DFT results

ZnGaAsO (Pca2_1)
functional: DD-PBE0
theoretical band gap: 0.98 eV

Sn3SeTe2 (Immm), on the lattice of Pb3SeTe2
functional: PBEsol
theoretical band gap: 0.00 eV

Y2Sc4In2PN (I4/mmm)
functional: HISS
theoretical band gap: 0.00 eV

La2Ag3NiAl2 (P3m1), on the lattice of La2Pd3NiAl2
functional: PBEsol
theoretical band gap: 0.00 eV

ordered SrGa0.5Al0.5 (R3m)
functional: HSE06+D3(BJ)
theoretical band gap: 0.00 eV

La2PdPtIn2Ga4 (C222)
functional: HSE06
theoretical band gap: 0.00 eV

Cs4ZnSb2 (R-3m), on the lattice of Fr4ZnSb2
functional: HSE06
theoretical band gap: 1.28 eV

AgSn2 (R-3m)
functional: r²SCAN-L
theoretical band gap: 0.00 eV

CsIO3 (R3m)
functional: HSE06
theoretical band gap: 4.29 eV
measured: band gap = 4.2 eV (powder)

naquite (FeSi), +3% biaxial strain in the (001) plane, other dimensions held
functional: HSE12
remark: doubtful: the k-points may have missed a band edge, or a crossing of bands
theoretical band gap: 1.95 eV
measured: unstrained FeSi (ε, B20, P213): band gap = 0.06 eV

YZr2N3 (I4/mmm), +1% biaxial strain in the (001) plane, other dimensions held
functional: PBEsol
theoretical band gap: 0.00 eV

Pd2Sn3 (P-3m1), on the lattice of Pd2Ga3
functional: HISS
theoretical band gap: 0.00 eV

InAl2N3 (P3m1), -1% uniaxial strain along [0001]
functional: GLLB-SC
theoretical band gap: 2.46 eV

ordered Mg0.5Zn0.5GeAs2 (Pc)
functional: M06-SX
theoretical band gap: 1.40 eV

BaCaTiSe4 (P4/nbm)
functional: DD-r²SCANH
theoretical band gap: 3.57 eV

CaCoOS (Cmc21)
functional: SCAN+rVV10
theoretical band gap: 1.31 eV

CaCdCu (P4/nmm)
functional: PBEsol
theoretical band gap: 0.00 eV

RuCuP (F-43m)
functional: HSE12
theoretical band gap: 0.00 eV

AgCuAl2Te4 (I-42m)
functional: HSE06
theoretical band gap: 1.47 eV

In2Si2O7 (C2/m), +2% uniaxial strain along [001]
functional: SOGGA
theoretical band gap: 2.85 eV

Nb3Rh (Pm-3n), +2% biaxial strain in the (111) plane, other dimensions held
functional: HSE06
theoretical band gap: 0.00 eV
measured: unstrained Nb3Rh (A15, Pm-3n): band gap = 0 eV (a metal, no gap)

SrGa4Se7 (C2/c)
functional: LDA
theoretical band gap: 0.67 eV

CdI2-type HfSe2, -3.6% biaxial strain in the (0001) plane
functional: HSE06+D3(BJ)
theoretical band gap: 0.52 eV
measured: unstrained HfSe2 (P-3m1): band gap = 1.1 eV

TiMoC (P31m)
functional: WC
theoretical band gap: 0.00 eV

Au2CdSiTe4 (I-4)
functional: optB88-vdW
theoretical band gap: 0.00 eV

tetragonal PbTiO3 (P4mm)
functional: DD-RSH-CAM
theoretical band gap: 3.84 eV

ordered Cd0.6Hg0.4S0.8Te0.2 (Imm2), +3% biaxial strain in the (100) plane
functional: HISS+SOC
theoretical band gap: 0.65 eV

KLiRbIrH6 (F-43m)
functional: HSE06
theoretical band gap: 4.89 eV

ordered Sc0.5In0.25Ga0.25N (C2/m)
functional: evGW0@r²SCAN
theoretical band gap: 3.08 eV

ordered Ga0.5Al0.5As (P3m1)
functional: GLLB-SC
theoretical band gap: 1.38 eV

Hf2TiS4Se2 (P3m1), on the lattice of Hf2SnS4Se2
functional: PBEsol+DMFT
theoretical band gap: 0.44 eV

Sn2SSe (R-3m)
functional: LDA
theoretical band gap: 0.00 eV